{"compound": "Th₂Se₅", "space_group": "Pbcn, orthorhombic", "method": "optB88-vdW", "a-axis lattice constant [Å]": 8.046, "b [Å]": 10.761, "c-axis length [Å]": 8.046, "experiment": "a = 7.922, b = 10.716, c = 7.938 Å (diffraction, on the paper's own axes)"}
{"compound": "LuSi", "space_group": "Cmcm, orthorhombic", "method": "revPBE+D3", "a-axis lattice constant [Å]": 4.083, "b [Å]": 10.116, "c-axis length [Å]": 3.698, "experiment": "a = 4.15, c = 3.75 Å (on the paper's own axes)"}
{"compound": "cubic Laves phase HfV₂", "method": "vdW-DF-cx", "a-axis lattice constant [Å]": 7.224, "experiment": "a = 7.412 Å (diffraction)"}
{"compound": "LiAlO2", "space_group": "P41212", "method": "PBE", "a-axis lattice constant [Å]": 5.223, "c-axis length [Å]": 6.296, "experiment": "a = 5.169, c = 6.268 Å (γ, tetragonal)"}
{"compound": "MoF₅", "space_group": "C2/m, monoclinic", "method": "r2SCAN", "a-axis lattice constant [Å]": 9.593, "b [Å]": 14.275, "c-axis length [Å]": 5.151, "β angle [°]": 96.53, "experiment": "a = 9.65, b = 14.245, c = 5.31 Å (293 K, powder XRD, on the paper's own axes)"}
{"compound": "C14 ScFe₂", "space_group": "P6₃/mmc, hexagonal", "method": "LAK", "a-axis lattice constant [Å]": 5.118, "c-axis length [Å]": 8.404, "experiment": "a = 4.974, c = 8.135 Å (300 K, powder XRD)"}
{"compound": "Ba₃Ta₂Se₉", "space_group": "P2₁/c, monoclinic", "method": "PBE", "a-axis lattice constant [Å]": 7.429, "b [Å]": 12.658, "c-axis length [Å]": 17.851, "β angle [°]": 97.01, "experiment": "a = 7.358, b = 12.374, c = 17.593 Å (monoclinic Ba3TM2Se9 type, 273 K, single-crystal XRD, on the paper's own axes)"}
{"compound": "RbSb", "space_group": "P212121", "method": "PBE", "a-axis lattice constant [Å]": 7.358, "b [Å]": 7.500, "c-axis length [Å]": 13.027, "experiment": "a = 7.197, b = 7.315, c = 12.815 Å (diffraction, on the paper's own axes)"}
{"compound": "cubic Ba₂YTaO₆", "method": "PBEsol", "a-axis lattice constant [Å]": 8.412, "experiment": "a = 8.423 Å (powder, X-ray diffraction)"}
{"compound": "ZnTe", "space_group": "F-43m, cubic", "method": "SCAN", "a-axis lattice constant [Å]": 6.089, "experiment": "a = 6.1 Å (bulk)"}
{"compound": "full-Heusler Pd₂MnSn", "method": "r²SCAN0", "a-axis lattice constant [Å]": 6.401, "experiment": "a = 6.383 Å (polycrystal, X-ray diffraction)"}
{"compound": "rhombohedral BiI₃", "space_group": "R-3, rhombohedral", "method": "vdW-DF-cx", "a-axis lattice constant [Å]": 7.510, "c-axis length [Å]": 20.714, "experiment": "a = 7.519, c = 20.721 Å (single crystal, 298 K)"}
{"compound": "downeyite (SeO₂)", "method": "vdW-DF3-opt2", "a-axis lattice constant [Å]": 8.274, "c-axis length [Å]": 5.110, "experiment": "a = 8.35, c = 5.08 Å (selenolite, 299 K, X-ray diffraction)"}
{"compound": "Na₂Zn₃(SeO₃)₄", "space_group": "C2/c, monoclinic", "method": "AM05", "a-axis lattice constant [Å]": 12.618, "b [Å]": 6.704, "c-axis length [Å]": 14.803, "β angle [°]": 89.83}
{"compound": "BiSeI", "space_group": "Pnma, orthorhombic", "method": "r²SCAN+D3", "a-axis lattice constant [Å]": 8.816, "b [Å]": 4.228, "c-axis length [Å]": 10.699, "experiment": "a = 8.707, b = 4.22, c = 10.584 Å (on the paper's own axes)"}
{"compound": "2H-SnS₂", "space_group": "P-3m1, trigonal", "method": "vdW-DF2", "a-axis lattice constant [Å]": 3.832, "c-axis length [Å]": 6.063, "experiment": "a = 3.649, c = 5.902 Å (CdI2 type, single crystal, X-ray diffraction)"}